First-principles data

With LAK, we obtain for Cs2PdH2 [Pnnm] a computed largest energy gap near the Fermi level of 1.823 eV and a computed E_gap (HOMO-LUMO) of 1.823 eV.
Calculations on a (001)-oriented surface of BaAg₄Sb₂ (barium silver antimonide) [No. 136] (11.2 Å thick layer) with r²SCAN yield a computed E_g of 0.00 eV.
Calculations on a (110)-oriented surface of rock-salt scandium monoselenide (3.8 Å thick layer) with r²SCAN yield an electron work function of 3.12 eV.
Calculations on rhombohedral KO₃I with r²SCAN yield an average volume per atom of 17.6 Å3/atom. As measured, KO3I (P1) has a volume of 17.76 Å³/atom (diffraction).
With GGA-PBEsol, we obtain for intermetallic TiNb₅Co₃Ni₃ [No. 44] a computed E_g of 0.00 eV.
Calculations on the (001) surface of scheelite-type ScVO4 [I41/a] (13.2 Å film) with r²SCAN yield a computed smallest valence-to-conduction band gap at the same k-point of 2.768 eV. Measurements on bulk ScVO4 (I41/amd) find an optical gap of 3.49 eV (77 K, lowest band of the luminescence excitation spectrum).
Calculations on a (010)-oriented surface of Sc₃SiSe₂ [No. 15] (17.2 Å thick layer) with HSE (remark: doubtful: it includes the strain energy of another functional's geometry) yield a surface energy per unit area of 1.56 J/m^2.
With GGA-PBEsol, we obtain for the (0001) surface of AmCl3 [P63/m] (8.2 Å film) a surface energy per unit area of 0.32 J/m^2.
With rVV10, we obtain for the (11-20) surface of InSn [P-6m2] (4.9 Å film) (remark: doubtful: the cells may differ in a second way, such as a distortion that only some of them made, so their differences needn't come from the stated change) an electron work function of 4.06 eV.
With GGA-PBEsol, we obtain for a neutral As vacancy in In4AsSb3 [Pm] (32-atom cell, from the pure elements) a defect formation energy of 2.17 eV.
Calculations on neutral V_Fe (site 1 of 2) in Ba₂LaFe₃O₉ (barium lanthanum iron oxide) [No. 164] (45 atoms per supercell) with GGA-PBEsol yield an electronic density of states near the Fermi level (within about 0.4 eV) of 0.266 states/eV per atom, a near-E_F spin polarization of -42.04 %, a M_tot per cell of 26.28 Bohr magnetons and a largest atomic spin magnetic moment of 3.021 Bohr magnetons.
Calculations on a (001)-oriented slab of Ti₅Ru₆As (titanium ruthenium arsenide) (roughly 13 angstroms thick, using the ordered phase's crystallographic axes, outermost titanium atoms replaced by manganese) with r²SCAN yield an electron work function of 4.44 eV.